Calculated properties

- Ca5Pt3Au2 [Cmcm, No. 63]: r2SCAN volume 24 Å³ per atom
- BiAsO3 [P-1, No. 2]: r2SCAN volume 15 Å³ per atom
- YbBrF [P4/nmm, No. 129]: PBE0 volume 22 Å³ per atom
- CaNi3O6 [C2/m]: r2SCAN+rVV10 volume 11 Å³ per atom
- Sb6O11 [P1, No. 1]: r2SCAN+D3 volume 14 Å³ per atom
- HfOsAl2 [Fm-3m]: r2SCAN volume 16 Å³ per atom
- Mo2PtB2 [Immm]: PBE volume 12 Å³ per atom
- Th2RhAuSn2 [P63mc, No. 186]: r2SCAN volume 26 Å³ per atom
- Cs2CuInCl6 [R-3m, No. 166]: r2SCAN+rVV10 volume 27 Å³ per atom
- hexagonal BaTiS3 [P63/mmc, No. 194]: r2SCAN volume 23 Å³ per atom [experiment: volume 22.92 Å³/atom (diffraction)]
- Ag2O [P42/mmc, No. 131]: PBE volume 15 Å³ per atom [experiment: Ag2O (Pn-3m): volume 17.50 Å³/atom (diffraction)]
- NaTlZn2F6 [P4/mmm, No. 123]: r2SCAN+rVV10 volume 13 Å³ per atom
- Nb3Br8 [P3m1, No. 156]: r2SCAN+D4 volume 27 Å³ per atom [experiment: Nb3Br8 (R-3m): volume 25.64 Å³/atom (diffraction)]
- CuAlS2 [P3m1]: r2SCAN+rVV10 volume 16 Å³ per atom [experiment: CuAlS2 (I-42d): volume 18.57 Å³/atom (diffraction)]
- CaNiSb [P4/nmm]: r2SCAN+rVV10 volume 22 Å³ per atom
- CsIrCl5 [P2/c]: r2SCAN+rVV10 volume 26 Å³ per atom